DFT results

At the LDA (VWN) level, CuPt-ordered GaP0.5As0.5 (R3m) shows a calculated bandgap of 0.82 eV. When GaP0.5As0.5 (alloy, F-43m) is measured, the band gap is 2.0 eV (300 K). At the HSE06 level, a 2D sheet of MoCoS2Se2 shows a calculated bandgap of 0.00 eV. At the WC level, AlFe2Si (Fm-3m) shows a calculated bandgap of 0.00 eV. According to HSE06, Ba3ZrTi2O9 (Pmm2) (at 4 GPa) has a calculated bandgap of 3.68 eV. At the HSE06@PBE level, rutile HfO2 (P42/mnm) shows a calculated bandgap of 5.82 eV. Measurements on HfO2 (monoclinic, P21/c) find a band gap of 5.7 eV. According to PBE0@PBE, monoclinic SnCd2Li4GeS8 (Pm) (under an applied pressure of 2 GPa) has a calculated bandgap of 3.99 eV. At the PW91 level, orthorhombic NiPtMn2 (Pmmm) (+1.5% (001) biaxial strain) (remark: doubtful) shows a calculated bandgap of 0.00 eV. According to HSEsol, a 2D sheet of BiSbTe3 has a calculated bandgap of 1.11 eV. At the HSE06@PBE level, rhombohedral ZnSiCl6 (R-3) shows a calculated bandgap of 3.39 eV. According to PBEsol, trigonal AlGaPSb (P3m1) (in the GaAlAsSb lattice) has a calculated bandgap of 0.00 eV. At the r2SCAN level, cubic InCa3 (Fm-3m) shows a calculated bandgap of 0.00 eV. According to HSE06+D3(BJ), tetragonal KHF2 (+1.5% strain along the [110] axis, no transverse cell relaxation) has a calculated bandgap of 9.30 eV. According to PBE, AlBAsSb (R3m) has a calculated bandgap of 0.74 eV. At the PBEsol level, cubic HfZrPb2O6 (Fm-3m) (in the Pb2ZrTiO6 lattice) shows a calculated bandgap of 2.38 eV. At the HSEsol level, KTa3O8 (Pmmn) shows a calculated bandgap of 4.61 eV. According to revPBE, tetragonal WZrTe8 (P422) has a calculated bandgap of 0.00 eV. At the HSE06 level, trigonal AlScP2 (P3m1) (under an applied pressure of 4 GPa) shows a calculated bandgap of 2.46 eV. According to GW (G0W0@PBE), NaNbO3 (Pm-3m) has a calculated bandgap of 2.60 eV. In experiments on NaNbO3 (Pm-3m), the optical gap is 3.29 eV (cubic, powder, polymerised gel synthesis, UV-visible absorption). At the revTPSS level, cubic ordered Sn0.125Si0.375Ge0.5 (P-43m) shows a calculated bandgap of 0.24 eV. According to GW (G0W0@PBEsol), hexagonal diamond (C) (under an applied pressure of 4 GPa) has a calculated bandgap of 4.44 eV. Measurements on C (diamond, Fd-3m) at ambient pressure find a band gap of 5.5 eV. At the PBE level, trigonal ordered Ga0.5Al0.5As (P3m1) shows a calculated bandgap of 0.59 eV. According to BLYP, hexagonal CrHI (P63/mmc) has a calculated bandgap of 0.00 eV. At the PBE level, trigonal SnHgBa4S6 (P-3m1) (in the Pb4HgSnS6 lattice) shows a calculated bandgap of 1.21 eV. At the PBE level, monoclinic ordered MoS1.75Se0.25 (Pm) (-4.5% (001) biaxial strain) shows a calculated bandgap of 0.89 eV.